Simulation summary

Formula; Symmetry; Case; Method; Remark; Result; measured
ordered WS0.5Se1.5; P3m1; Se_W^{0} center (next to 6 Se), pure-element reservoirs, 24-atom supercell; PET-OMat-S+D3(BJ) (machine-learned potential); -; ΔEf 4.4 eV; -
C; I41/amd; B_C center, biaxial ε∥ = -1% on (001), doping level 1/32; GGA-PBE; doubtful: it includes the strain energy of another functional's geometry; substitution energy 1.2 eV; -
CdZn3Se2STe; Pmm2; -; GGA-PBE; -; calculated electronic band gap 0.8 eV; -
Bi2InSbTe6; -; sheet; GGA-PBE; doubtful; electron affinity (EA) 4.6 eV; -
3R-MoSe2; -; 2D sheet, number of layers: 1; LDA; -; electron effective mass m* 0.52 m_e; -
ZrHf2Se4Te2; C2/m; 2D sheet, number of layers: 1; r²SCAN+rVV10; -; VBM depth below vacuum 5.0 eV; -
TaVO4; Cmmm; (010) facet, t_film = 10.0 Å; GGA-PBEsol; -; workfunction 4.7 eV; -
Zn3Mn; P4/mmm; V_Zn^{0} center (site 2 of 2), supercell size: 32 atoms, chemical potential limit: Zn-rich; PET-OMat-S (machine-learned potential); doubtful; ΔEf 1.2 eV; -
rock-salt CaSe; Fm-3m; (110) facet, t_film = 6.3 Å; LDA; doubtful: it includes the strain energy of another functional's geometry; surface energy 1.1 J m-2; -
H4NF; P63mc; (10-10) surface, 3.8 Å film; PW91; -; calculated electronic band gap 5.5 eV; -
Si2GeSn; R3m; (11-20) surface, 4.1 Å film, hydrogen-capped; r²SCAN; -; "film thickness t between the outermost non-hydrogen atom centers 2.132 angstrom; smallest separation between two non-hydrogen atoms 2.385 angstrom"; -
Ti2SrBaO6; Cm; V_Ti^{0} center (site 1 of 2), supercell size: 30 atoms; r²SCAN; -; "cell spin magnetic moment 4 μ_B; largest atomic spin magnetic moment 0.641 μ_B"; -
NbWS3Se; P3m1; neutral Se-on-S antisite (site 1 of 3), 24-atom cell; GFN1-xTB (tight binding); -; density of electronic states g(E) within roughly 0.4 eV on either side of the Fermi level 0.533 states/eV per atom; -
TiVMnFe; P4mm; -; GGA-PBEsol; without LO-TO splitting; maximum zone-center phonon frequency (no LO-TO splitting) 394 cm-1; -
stannite SnCoCu2S4; -; Cr_Co center, 1-in-4 replacement; r²SCAN; doubtful; largest atomic spin magnetic moment 3.289 μ_B; -
Ag5SbS4; Cmc21; -; SCAN; doubtful: it includes the strain energy of another functional's geometry; formation enthalpy -0.2 eV atom⁻¹; -
Co2SrAs2; I4/mmm; (101) facet, t_film = 3.7 Å; GGA-PBEsol; -; "density of electronic states g(E) within roughly 0.2 eV on either side of the Fermi level 0.862 states/eV per atom; spin polarization near EF -64.69 %; largest atomic spin magnetic moment 0.828 μ_B"; -
3R-MoS2; -; 2D sheet, thickness of 3 layers; rev-vdW-DF2; -; energy of cleavage 0.4 J m-2; -
hexagonal NbSi2; -; -; r²SCAN+rVV10; doubtful: it includes the strain energy of another functional's geometry; formation enthalpy -0.6 eV atom⁻¹; formation enthalpy = -134.2 kJ/mol
CuSnO2; P4mm; sheet, 1 layer; PBE+D3(BJ); -; "⟨dNN⟩ 2.019 angstrom; thickness between the outermost atoms 1.550 angstrom; cell parameter a 3.817 angstrom"; -
clinopyroxene MgGeO3; C2/c; -; GGA-PBE; -; calculated electronic band gap 2.5 eV; MgGeO3 (Pbca): optical gap = 5.68 eV (polycrystal, 295 K, diffuse reflectance)
Co6NbTi; P4/mmm; Ta_Nb center, 1-in-4 replacement; LDA; doubtful: it includes the strain energy of another functional's geometry; substitution energy -0.3 eV; -
CuPd2Li; Fm-3m; -; r²SCAN+rVV10; -; density of electronic states g(E) within roughly 0.4 eV on either side of the Fermi level 0.435 states/eV per atom; -
ordered Sn0.0625Ge0.3125Si0.625; P1; -; GFN1-xTB (tight binding); -; K0 78 GPa; -